{"compound": "Ba2Pt3", "system": "(110) film, about 7 Å thick, with Pd for the outermost Pt", "method": "PBEsol", "N(E) within ~0.2 eV of EF [states/eV per atom]": 0.465}
{"compound": "Cu3Sr(11-20)", "space_group": "R-3m, no. 166", "system": "4.2 Å thick film", "method": "PBEsol", "electron work function [eV]": 3.69}
{"compound": "CuK2P", "space_group": "Cmcm, no. 63", "system": "V_Cu^×, 32-atom cell, chemical potentials of the pure elements", "method": "r2SCAN", "formation energy E_f [eV]": 1.38}
{"compound": "CdHgSe6Te4Zn8", "space_group": "C2, no. 5", "method": "Stillinger-Weber (force field)", "bulk modulus K [GPa]": 66}
{"compound": "CoSi", "space_group": "P21/c", "system": "(010) surface, 8.7 Å film", "method": "OFR2", "N(E) within ~0.2 eV of EF [states/eV per atom]": 0.552}
{"compound": "Pt3Zn2(110)", "space_group": "P4/mmm, no. 123", "system": "7.9 Å thick film", "method": "BEEF-vdW", "N(E) within ~0.2 eV of EF [states/eV per atom]": 0.535}
{"compound": "Ge2MnOS6Sr2", "space_group": "P-42_1m, no. 113", "system": "P_O, substitution level 1/4", "method": "r2SCAN+rVV10", "remark": "not the ground state; doubtful: the run may have ended in a false, metastable or unconverged electronic or spin state", "M_tot per cell [μ_B]": 21}
{"compound": "In2TeMoO8", "space_group": "Cmmm", "system": "(100) surface, 10.1 Å film", "method": "PBEsol", "specific surface energy [J m⁻²]": 1.44}
{"compound": "Fe2Ni(001)", "space_group": "Cmcm, no. 63", "system": "8.5 Å thick film", "method": "PBEsol", "total magnetic moment per atom [Bohr magnetons per atom]": 2.01}
{"compound": "C54 Ge2Ti", "method": "r2SCAN", "cell parameter a [Å]": 5.045, "b [Å]": 8.626, "lattice constant c [Å]": 8.732, "mass per unit volume [g/cm^3]": 6.752, "average nearest-neighbour interatomic distance [Å]": 2.616, "min. internuclear distance [Å]": 2.616, "experiment": "a = 8.611, b = 5.031, c = 8.789 Å (powder XRD, on the paper's own axes), density 6.69 g/cm³ (TiSi2 type, X-ray)"}
{"compound": "TiTaRu2", "space_group": "Cmmm", "system": "Mn substituting for Ru (site 1 of 2), 1 in 12", "method": "r2SCAN", "N(E) within ~0.4 eV of EF [states/eV per atom]": 0.821}
{"compound": "Mn6CoPt", "space_group": "P4/mmm", "method": "PBEsol+DMFT", "largest lasting magnetic moment of any d shell in the paramagnetic regime [μ_B]": 1.965, "largest instantaneous d-shell magnetic moment [μ_B]": 2.728}
{"compound": "NbIr4Al5", "space_group": "P4/mmm", "system": "Sn substituting for Al (site 3 of 3), 1 in 20", "method": "PBEsol", "N(E) within ~0.4 eV of EF [states/eV per atom]": 0.301}
{"compound": "Br6CaTh", "space_group": "Pmma, no. 51", "method": "HSEsol+SOC", "theoretical band gap [eV]": 3.07}
{"compound": "V4WZr", "space_group": "F-43m, no. 216", "method": "WC", "N(E) within ~0.4 eV of EF [states/eV per atom]": 1.317}
{"compound": "HfO3Pb(010)", "space_group": "P2_1/m, no. 11", "system": "10.3 Å thick film", "method": "HSE06", "specific surface energy [J m⁻²]": 0.73}